Formula; Symmetry; Functional; Remark; Volume [A^3/atom]; experiment
orthorhombic Nb₂CN; Imm2, no. 44; PBE; -; 11.2; -
Ga2CO; P3m1; PBEsol; -; 12.3; -
monoclinic W₄Te₃SSe₄; Pm, no. 6; r²SCAN+rVV10; -; 22.4; -
orthorhombic WMoGeSi₃; Amm2, no. 38; PBEsol; -; 13.7; -
Sb2SeTe2; Cm; PET-MAD-S 1.6+D3(BJ) (machine-learned potential); -; 31.1; Sb2SeTe2 (R-3m): volume = 30.32 Å³/atom (302 K, diffraction)
monoclinic In₂Al₅GaAs₅N₃; Pm, no. 6; r2SCAN; -; 18.5; -
cubic iron; Fm-3m, no. 225; vdW-DF-cx; doubtful; 9.9; volume = 11.58 Å³/atom (diffraction)
Ga4AsP3; P-43m; PBE; -; 21.5; -
hexagonal stannic oxide; P6₃/mmc, no. 194; rigid-ion Morse (force field); -; 29.0; SnO2 (P42/mnm): volume = 11.92 Å³/atom (diffraction)
trigonal Ga₃PAsSb; P3m1, no. 156; PBE; -; 24.8; -
monoclinic TiWO₄; Pc, no. 7; PET-OMat-S (machine-learned potential); -; 11.0; -
rock-salt zinc(II) oxide; -; PBEsol+U; -; 9.7; ZnO (P63mc): volume = 11.90 Å³/atom (293 K, diffraction)
hexagonal MoAl₅; P6₃22, no. 182; EAM (force field); -; 17.0; volume = 15.43 Å³/atom (diffraction)
Sc3Al2N5; I4/mmm; PBEsol; -; 10.2; -
trigonal VSn₃S₈; P-3m1, no. 164; PBE+D3(BJ); -; 20.9; -
SiO2; Cc; MACE-MPA-0 (machine-learned potential); -; 15.8; volume = 14.65 Å³/atom (diffraction)
Ge2N2O; Cmc21; PBE; -; 14.3; volume = 13.68 Å³/atom (diffraction)
hexagonal ZrFe₆SiGe₅; P-6m2, no. 187; MACE-MPA-0 (machine-learned potential); -; 13.6; -
monoclinic ZrSi₂N₄; Pm, no. 6; revPBE; -; 12.6; -
covellite copper monosulfide; P6₃/mmc, no. 194; PET-MAD-S 1.6 (machine-learned potential); -; 16.8; volume = 17.01 Å³/atom (diffraction)
beta-silver(I) telluride; -; PBEsol; -; 21.8; volume = 22.56 Å³/atom (297 K, diffraction)
rhombohedral TlGaPAs; R3m, no. 160; SevenNet-l3i5 (machine-learned potential); -; 26.0; -
tetragonal tungsten disilicide; -; PBEsol; -; 13.4; volume = 13.48 Å³/atom (diffraction)
rhombohedral MnBi₂Te₄; R-3m, no. 166; LDA; -; 30.1; volume = 31.69 Å³/atom (diffraction)